In the lab, TiO2 (P42/mnm) shows a volume of 10.39 Å³/atom (300 K, diffraction). r2SCAN meta-GGA gives TiO2 (Fd-3m) a volume of 24 Å³ per atom.

r2SCAN meta-GGA gives Na2UTe2O10 (C2/m) a volume of 14 Å³ per atom.

r²SCAN+rVV10 gives Ba2BeBiN (Cmcm) a volume of 32 Å³ per atom.

GGA-PBE predicts that Lu2TaW2Si4 (P21/c) has a volume of 17 Å³ per atom.

r2SCAN meta-GGA gives RbLi2AlF6 (R-3c) a volume of 14 Å³ per atom.

r2SCAN meta-GGA gives ScBeP (P4/nmm) a volume of 14 Å³ per atom.

r²SCAN+U predicts that TlCr2F5 (Immm) has a volume of 17 Å³ per atom.

HSE06+D3 gives AgSbTeSe (R3m) a volume of 24 Å³ per atom.

Experimentally, FeVMoO7 (P-1) has a volume of 14.30 Å³/atom (153 K, diffraction). r²SCAN+U predicts that FeVMoO7 (P-1) has a volume of 14 Å³ per atom.

r2SCAN meta-GGA gives K5Ni2O6 (C2/m) a volume of 19 Å³ per atom.

r²SCAN+rVV10 gives LiInSe2 (Ibam) a volume of 24 Å³ per atom.

r²SCAN+rVV10 predicts that RbNa4Br5 (I-4) has a volume of 37 Å³ per atom.

r²SCAN+D3 predicts that La2GaI2 (R-3m) has a volume of 37 Å³ per atom.

r2SCAN meta-GGA predicts that GdPd2O4 (I41/a) has a volume of 12 Å³ per atom.

r2SCAN meta-GGA gives Na2YSbS4 (P2/m) a volume of 23 Å³ per atom.

Measurements on MoSeCl3 (C2/c) find a volume of 24.53 Å³/atom (293 K, diffraction). r²SCAN+rVV10 predicts that MoSeCl3 (C2/m) has a volume of 24 Å³ per atom.

r2SCAN meta-GGA predicts that LuThPd2 (Pmc21) has a volume of 23 Å³ per atom.

r2SCAN meta-GGA gives Mg2ZnAs2 (P3m1) a volume of 20 Å³ per atom.

In the lab, La2ZrS5 (Pnma) shows a volume of 21.71 Å³/atom (100 K, diffraction). r2SCAN meta-GGA gives La2ZrS5 (Pmc21) a volume of 23 Å³ per atom.

r2SCAN meta-GGA predicts that NaMoO3 (R-3) has a volume of 13 Å³ per atom.

r²SCAN+D4 gives YCuSe2 (P21/c) a volume of 21 Å³ per atom.

In the lab, BaB2Se6 (Cmce) shows a volume of 24.85 Å³/atom (diffraction). GGA-PBE predicts that BaB2Se6 (Cmce) has a volume of 26 Å³ per atom.

Experimentally, LiPd (P-6m2) has a volume of 13.76 Å³/atom (diffraction). GGA-PBE predicts that LiPd (Fd-3m) has a volume of 15 Å³ per atom.

r2SCAN meta-GGA gives NH4(HF)2F (Imm2) a volume of 9 Å³ per atom.

r²SCAN+U gives Cs3NiO2(O2)2 (P-1) a volume of 23 Å³ per atom.

r²SCAN+rVV10 gives Si3O4(OH)4 (C2) a volume of 11 Å³ per atom.

r²SCANh gives Na2TiTeO6 (R-3) a volume of 11 Å³ per atom.

r²SCAN+U predicts that CsFe3F10 (P4/mmm) has a volume of 15 Å³ per atom.

GGA-PBE predicts that YFe2Co3 (P6/mmm) has a volume of 14 Å³ per atom.

r²SCAN+U predicts that Ba2Ni3F12 (P-1) has a volume of 14 Å³ per atom.

Experimentally, KFeO2 (Pbca) has a volume of 15.55 Å³/atom (diffraction). r²SCAN+U gives KFeO2 (Pna21) a volume of 16 Å³ per atom.

GGA-PBE predicts that Mg(OH)Cl (P63mc) (non-spin-polarized) has a volume of 14 Å³ per atom.